GGA-PBE run on KSnAsCl2 (#187) finished: density of states within about 0.2 eV of the Fermi energy = 0.892 states/eV per atom
WC run on TaMoN2 (#156) finished: density of states within about 0.2 eV of the Fermi energy = 0.329 states/eV per atom
GGA-PBEsol run on Na2AlBC2 (#187), at 2 GPa finished: theoretical bandgap = 0.00 eV
PET-OMAD-S (machine-learned potential) run on Sn2STe (#123) finished: atomic volume = 27.7 Å3/atom
PBE+D3(BJ) run on W4As3Te2Cl3 (#6) finished: density of states within about 0.4 eV of the Fermi energy = 0.475 states/eV per atom
DFT-LDA run on Ta2O5 (tantalum(V) oxide) (#59), +0.75% biaxial strain in the (001) plane finished: theoretical lowest direct band-gap energy E_dir = 2.634 eV; vs expt.: unstrained Ta2O5 (Amm2): band gap 4.0 eV (powder, diffuse reflectance)
GFN1-xTB (tight binding) run on wurtzite InN (P63mc), -2.4% biaxial strain in the (11-20) plane finished: min. optical phonon freq. at Γ (imag. as negative) = 65.60 1/cm
DFT-LDA run on WS3 (tungsten trisulphide) (#130) (remark: doubtful: it includes the strain energy of another functional's geometry) finished: energy difference ΔE with respect to the P4/nmm phase = -304.0 meV/atom